Simulation summary

Mo4Cr5 [I4/mmm, No. 139], (110) surface plane, 12.6 Å film | DFT (r2SCAN) | mean nearest-neighbour (NN) spacing 2.486 Å | extent of the slab's atomic coordinates along the surface normal 10.41 Å | shortest interatomic contact 2.360 Å
La2PtPdP2 [P-6m2, No. 187] | MGGAC | average DOS within approximately ±0.4 eV of the Fermi level 0.373 states/eV per atom
delafossite PdCoO2 [R-3m] | DFT (PBEsol) | average DOS within approximately ±0.4 eV of the Fermi level 0.327 states/eV per atom
matlockite-type calcium hydride chloride, Na-on-Ca substitution, 1 in 8 | r2SCAN+D3(BJ) | net μ_spin per cell 1 Bohr magnetons | highest spin magnetic moment among all atomic sites 0.117 Bohr magnetons
TiPtAu [I4mm, No. 107], neutral Ti-on-Au antisite, 27-atom cell | v2-sregTM | average DOS within approximately ±0.4 eV of the Fermi level 0.683 states/eV per atom
Rh2NiZn3 [P-3m1, No. 164] | DFT (PBEsol) | average DOS within approximately ±0.4 eV of the Fermi level 0.567 states/eV per atom
WMoVSe6, nanosheet | HSEsol (remark: doubtful: the k-mesh, or the interpolation on it, may be too coarse) | CBM depth below vacuum 4.91 eV
In5Al2Sb7 [Cm, No. 8], B-on-Al substitution (site 1 of 2), 1 in 6 | hybrid DFT (HSE06) (remark: doubtful: it includes the strain energy of another functional's geometry) | ΔE_sub 2.68 eV
AcHO2 [P21, No. 4] | rMGGAC | electron effective mass 0.42 m₀
CrIr5 [P-62m, No. 189], (10-10) surface plane, 8.1 Å film | DFT (r2SCAN) | net magnetic moment μ 0.29 Bohr magnetons per atom
WTiMo2S8 [P3m1, No. 156], Cr-on-Mo substitution (site 1 of 2), 1 in 6 | DFT (r2SCAN) (remark: doubtful: it includes the strain energy of another functional's geometry) | ΔE_sub 1.26 eV
CsCrTe2 [C2/m, No. 12] | DFT (r2SCAN) | Debye temperature (elastic) 199.4 K
TiCuAl [P-6m2], neutral Ti vacancy, 36-atom cell, from the pure elements | DFT (PBEsol) | ΔE_f 2.65 eV
AuSb [R-3m] | hybrid DFT (HSE06) (remark: doubtful: it includes the strain energy of another functional's geometry) | enthalpy of formation 0.03 eV per atom
HfCrRuAl [F-43m], (110) surface, 6.6 Å film | PBEsol+DMFT | calculated energy gap 0.00 eV
Sb3Te2 [C2/m, No. 12] | DFT (PBEsol) | calculated energy gap 0.00 eV
CrFe3Co8 [Cm, No. 8] | MACE-MPA-0 (machine-learned potential) | V/N 11.1 Å^3/atom
Ta2Nb4CN5 [C2/m, No. 12], neutral C-on-N antisite (next to 5 Nb and 1 Ta), 36-atom cell, from the pure elements | DFT (r2SCAN) | ΔE_f 1.31 eV
4H-SnS2 [P63mc], Li substituting for Sn, 1 in 8 | r2SCAN+rVV10 | lattice parameter a 3.670 Å | lattice constant c 11.55 Å | average nearest-neighbor distance at the 6-coordinate dopant site 2.548 Å | change in average atomic volume -2.853 %
Cd2Zn2STe3 [Pm, No. 6], neutral Te-on-S antisite, 32-atom cell, from the pure elements | vdW-DF-C09 (remark: doubtful: it includes the strain energy of another functional's geometry) | ΔE_f 0.98 eV
AlGaSSe2 [Cc, No. 9] | PET-MAD-S 1.6 (machine-learned potential) | K_0 33 GPa
Hf2Fe2Cu [C2/c, No. 15] | r2SCAN+rVV10 | calculated energy gap 0.00 eV
FePtNi2 [I-4m2] | hybrid DFT (HSE06) | net magnetic moment μ 1.38 Bohr magnetons per atom
zirconium diselenide [P63mc, No. 186], nanosheet, 3 layers | rev-vdW-DF2 (remark: doubtful) | IP 5.76 eV; vs measured: ZrSe2 (P-3m1): ionisation energy 6.12 eV (single crystal, (001) face, photoemission)
CdZn2Se3 [I-4m2, No. 119], neutral Cd self-interstitial, 30-atom cell, from the pure elements | SCAN (remark: doubtful: it includes the strain energy of another functional's geometry) | ΔE_f 2.68 eV
NbVO5 [P4/nmm, No. 129], (100) surface plane, 6.8 Å film | hybrid DFT (HSE06) | calculated energy gap 4.07 eV
Cd2Hg3S3Se2 [Imm2, No. 44], (010) surface plane, 8.5 Å film | HISS | CBM depth below vacuum 4.38 eV
RbBi2Br7 [P-1, No. 2], (010) surface plane, 9.1 Å film | DFT (r2SCAN) | calculated E_g^dir 3.346 eV
AgCuInGaSe4 [I-4, No. 82] | SG4 | calculated HOMO-LUMO gap 0.078 eV
Ca2ZrSnS6 [P21/c, No. 14], (010) surface plane, 3.5 Å film | DFT (PBEsol) | calculated energy gap 0.97 eV
AgInTe2 [Pna21] | hybrid DFT (HSE06) | calculated energy gap 1.07 eV; vs measured: AgInTe2 (I-42d): band gap 1.0 eV (bulk)
Cd3Hg2S2Te3 [R3m, No. 160], (11-20) surface plane, 4.4 Å film | mBEEF (remark: doubtful: it includes the strain energy of another functional's geometry) | surface formation energy 0.12 J/m²